{"formula": "Mg2HfO4", "sg": "C2/m", "xc": "r2SCAN", "mass per unit volume [g/cm^3]": 5.42, "signed distance to the hull of all other phases (positive above) [meV/atom]": 90, "cohesive energy of the solid [eV atom⁻¹]": 6.26}
{"formula": "Au3Ag5", "sg": "#65", "xc": "r2SCAN, with independent particles", "thin-film extinction coefficient (k) at λ = 193 nm": 1.19, "real part of the film's complex refractive index at 193 nm": 1.21}
{"formula": "MnP2O6", "sg": "#15", "xc": "r2SCAN+U", "net magnetization [μB per atom]": 0.00}
{"formula": "Ta2Se", "sg": "#12", "xc": "r2SCAN", "mass per unit volume [g/cm^3]": 13.20, "signed distance to the hull of all other phases (positive above) [meV/atom]": 47, "cohesive energy of the solid [eV atom⁻¹]": 6.63, "D(E_F) [per eV per atom]": 0.50}
{"formula": "Nb3SBr6Cl", "sg": "#8", "xc": "r2SCAN+rVV10", "theoretical E_gap [eV]": 0.95}
{"formula": "MoLa6O12(3-1-21) surface", "sg": "#148", "xc": "r2SCAN", "E_vac − E_VBM [eV]": 5.47}
{"formula": "InBi3Se6", "sg": "#160", "xc": "G0W0 with spin-orbit coupling", "theoretical E_gap [eV]": 0.44, "measured": "Bi1.5In0.5Se3 (alloy, R-3m): band gap 0.6 eV (film, optical)"}
{"formula": "SnLuSbO6", "sg": "#149", "xc": "Boltzmann equation in r2SCAN", "relative coherence contribution to the lattice thermal conductivity at 300 K (BTE, r2SCAN) [%]": 1.16, "r2SCAN Boltzmann-transport lattice thermal conductivity anisotropy (highest/lowest direction) at 300 K": 1.19, "lowest principal lattice thermal conductivity at 300 K from the phonon Boltzmann equation with r2SCAN force constants [W/mK]": 12.85, "mean relative spectral width of the phonon modes at 300 K from Boltzmann transport theory at the r²SCAN level [%]": 0.85, "average lattice thermal conductivity at 300 K (r2SCAN) [W/mK]": 14.51}
{"formula": "Ag2GeTeS2", "sg": "Cc", "xc": "r2SCAN", "mass per unit volume [g/cm^3]": 5.31, "signed distance to the hull of all other phases (positive above) [meV/atom]": 50, "cohesive energy of the solid [eV atom⁻¹]": 3.17}
{"formula": "Y5Al2Te2", "sg": "Cmce", "xc": "r2SCAN, with independent particles", "thin-film extinction coefficient (k) at λ = 365 nm": 1.50, "real part of the film's complex refractive index at 365 nm": 2.42}
{"formula": "SnAg2BaS4", "sg": "#23", "xc": "r2SCAN", "mass per unit volume [g/cm^3]": 4.90, "signed distance to the hull of all other phases (positive above) [meV/atom]": -44, "cohesive energy of the solid [eV atom⁻¹]": 3.79, "measured": "density 5.022 g/cm³ (orthorhombic, X-ray density)"}
{"formula": "Be2Si2As3P", "sg": "#5", "case": "temperature: 300, mass of: Be, mass: 65.4", "xc": "Boltzmann equation in the hybrid HSE06, with Be's mass set to 65.4", "relative coherence contribution to the lattice thermal conductivity at 300 K (BTE, HSE06, mass of one element modified) [%]": 0.13, "four-phonon scattering fraction for heat-carrying phonons at 300 K (BTE, HSE06, one element's mass changed) [%]": 5.3, "κ_L-weighted median phonon MFP at 300 K (HSE06 BTE, one element's atomic mass modified) [nm]": 272.3, "lattice thermal conductivity along the a axis at 300 K from the Boltzmann transport equation using HSE06, with the mass of one element altered [W/mK]": 39.47, "lattice thermal conductivity along the b axis at 300 K from the Boltzmann transport equation in HSE06 with the atomic mass of one element changed [W/mK]": 40.41, "κ_ph parallel to c at 300 K from the Peierls–Boltzmann equation at the HSE06 level, with one element assigned a different mass [W/mK]": 39.32}
{"formula": "ZnAg2Br2Cl2", "sg": "#5", "xc": "r2SCAN", "high-frequency dielectric constant ε_∞ (r2SCAN)": 3.66}
{"formula": "NbCo2B", "sg": "P21/c", "xc": "r2SCAN", "average volume per atom [Å^3/atom]": 10.8}
{"formula": "W2Bi3AsO12", "sg": "#1", "xc": "phonons at Γ and the response to a field (r2SCAN)", "low-frequency dielectric constant used as input to AMSET": 26.8, "effective phonon energy for polar optical scattering [meV]": 46}
{"formula": "Ta2Ni9Cu", "sg": "P4/mmm", "xc": "r2SCAN", "average volume per atom [Å^3/atom]": 11.6}